According to DFT-PBEsol, CsCrCl₃ (cesium trichlorochromate(II)) (C2/m) (remark: not the ground state) has a maximum atom-resolved spin moment of 3.309 μB. Experiment gives CsCrCl3 (phase not stated) an ordered moment of 3.2 μB (for Cr, neutron diffraction).
According to RPBE, rhombohedral chromic chloride has a maximum atom-resolved spin moment of 2.730 μB. Experimentally, it has an ordered moment of 2.86 μB (single crystal, for Cr, 5.5 K, single-crystal neutron diffraction).
At the DFT-PBE level, FeMnB₈ (P2/m) shows a maximum atom-resolved spin moment of 0.504 μB.
At the LAK level, a neutral Ge vacancy in GeSi7 (Pm) (32-atom cell) shows a maximum atom-resolved spin moment of 0.250 μB.
According to optB86b-vdW, Bi substituting for Ge in GeSi3O8 (Immm) (1 in 4) has a maximum atom-resolved spin moment of 0.224 μB.
At the vdW-DF level, a neutral vacant Mo site (next to 3 Se and 3 Te) in ordered W₀.₅Mo₀.₅Se₁.₅Te₀.₅ (P3m1) (calculated in a cell of 36 atoms) shows a maximum atom-resolved spin moment of 0.027 μB.
At the DFT-r2SCAN level, LiRuF6 (R-3) shows a maximum atom-resolved spin moment of 2.214 μB.
According to PBE+U+D3(BJ), Zn₄CuCdMg₂O₈ (Pm) has a maximum atom-resolved spin moment of 0.742 μB.